DFT results

Compound  Space group  System  measured  Functional  Result
LuCu6In4GaO12  P-31m  -  -  DFT-r2SCAN  compression modulus 143 GPa
alpha-Bi₂Te₃  -  temperature: 300, bands: hse06, carriers: holes, doping: 19  -  strained cells' stresses (r2SCAN+rVV10)  P-wave modulus (AMSET input) 54 GPa
LiAg₂Sb  Pmmn, orthorhombic  -  -  DFT-r2SCAN  total magnetic moment per atom 0.00 Bohr magnetons per atom
TaWO₃F₃  R3m, rhombohedral  -  -  DFT-r2SCAN  majority-minus-minority spin polarisation of the current 0.00 %; ω_p,min over all directions 0.18 eV; largest principal plasma frequency 3.20 eV; ρλ product 31.9 10⁻¹⁶ Ω m²; ρ × λ (best axis) 21.3 10⁻¹⁶ Ω m²; rms group velocity of electrons at the Fermi energy 4.37 10⁵ m/s
In₄Bi₃(113) surface  P2₁/m, monoclinic  -  -  r2SCAN+rVV10  surface formation energy 0.53 J m⁻²
MgSn₃Ge₄Te₈  R3m, rhombohedral  -  -  DFT-HSE06  calculated band gap 0.51 eV
SmNiH₃  Cmcm, orthorhombic  -  -  DFT-r2SCAN  rigidity modulus 58 GPa; Young's modulus (Y) 145 GPa
NaAlSn4Ge  P1  -  -  r2SCAN+rVV10  E_form -0.06 eV atom⁻¹
La₄Se₄I  I4/m, tetragonal  -  -  DFT-r2SCAN  E_form -2.13 eV atom⁻¹
YZrB₄(10-12) surface  P6/mmm, hexagonal  -  -  DFT-r2SCAN  surface formation energy 2.37 J m⁻²
Sr₂HgTaO₆(010) surface  P-1, triclinic  -  -  r2SCAN+D3  surface formation energy 0.96 J m⁻²
Ba₃BN₃  P6₃/m, hexagonal  -  -  DFT-r2SCAN  total magnetic moment per atom 0.00 Bohr magnetons per atom
Sc₇B₈O₃  P-3m1, trigonal  -  -  DFT-r2SCAN  theoretical density 4.00 g/cm3; formation energy with respect to competing phases 13 meV per atom; cohesive energy 6.49 eV atom⁻¹; electronic density of states at the Fermi level N(E_F) 0.27 per eV per atom
CaHg₂O₂  R-3m, rhombohedral  -  -  DFT-r2SCAN  E_form -1.50 eV atom⁻¹
CaPt₂AuB  P4mm, tetragonal  -  -  phonons alone in PBEsol, at 300 K, with spin-orbit coupling  phonon contribution to the electrical resistivity at room temperature, including spin-orbit effects 8.73 μΩ cm; conduction-electron mean free path at room temperature with spin-orbit effects included 30.7 nm
AgTe₄  C2, monoclinic  -  -  DFT-HSE06  calculated direct band gap 0.84 eV
AuSi2P3  Cc  -  -  r2SCAN+rVV10  total magnetic moment per atom 0.00 Bohr magnetons per atom
LiSmBi₂  P4/nmm, tetragonal  -  -  DFT-r2SCAN  theoretical density 8.82 g/cm3; formation energy with respect to competing phases 17 meV per atom; electronic density of states at the Fermi level N(E_F) 0.29 per eV per atom
FeCoNi6  Fm-3m  -  -  DFT-r2SCAN  maximum local magnetic moment 3.19 μB; magnetic polarization J 1.29 T; Fermi-level spin polarization magnitude 67 %; energy of the lowest non-ferromagnetic order relative to the ferromagnetic state 16 meV per magnetic atom
Y₂S₃  P6₃/m, hexagonal  -  Y2S3 (P21/m): volume 23.57 Å³/atom (293 K, diffraction)  DFT-r2SCAN  volume per atom 29.8 Å^3/atom
BaLaThTe₃  P3m1, trigonal  wavelength: 633, thickness: 10  -  DFT-r2SCAN  color coordinate b* 13; CIELAB chroma 13; fraction of incident solar radiation absorbed by a flat surface 59 %; luminous transmittance in daylight (10 nm film) 66 %; hyperbolic window width ΔE 0.22 eV; polarization-dependent reflectance difference (633 nm) 1 points
Pd₂Te₃  R-3c, rhombohedral  -  -  DFT-PBEsol  theoretical density 8.37 g/cm3; formation energy with respect to competing phases 54 meV per atom; electronic density of states at the Fermi level N(E_F) 0.40 per eV per atom
BaS₇  C2, monoclinic  -  -  DFT-r2SCAN  rigidity modulus 6.5 GPa; Young's modulus (Y) 17 GPa
KGaTe₂  Cc, monoclinic  -  -  r2SCAN+rVV10  total magnetic moment per atom 0.00 Bohr magnetons per atom
PbLaInTe3  Imm2  temperature: 600, bands: hse06, carriers: holes, doping: 19  -  r2SCAN's bands fitted to HSE06's (with spin-orbit coupling)  HSE06+SOC band gap of the bands used 0.55 eV
NaPrP₂S₆(100) surface  P2₁/c, monoclinic  -  -  DFT-r2SCAN  surface formation energy 0.10 J m⁻²
PdCu₃Be₄  I4/mmm, tetragonal  -  -  DFT-r2SCAN  E_form -0.21 eV atom⁻¹
La2HPO2  Cmcm  -  -  r2SCAN+D4  total magnetic moment per atom 0.00 Bohr magnetons per atom
Hf₂TiO₆  Pbcn, orthorhombic  -  -  DFT-r2SCAN  compression modulus 170 GPa
HfW2O8  P2  (101) surface  -  DFT-r2SCAN  surface formation energy 1.10 J m⁻²
PdSiSe₃(40-1) surface  C2/m, monoclinic  -  -  r2SCAN+rVV10  surface formation energy 0.18 J m⁻²
SnTe  Pnma, orthorhombic  -  SnTe (rock salt, Fm-3m): band gap 0.18 eV  DFT-HSE06  calculated band gap 0.47 eV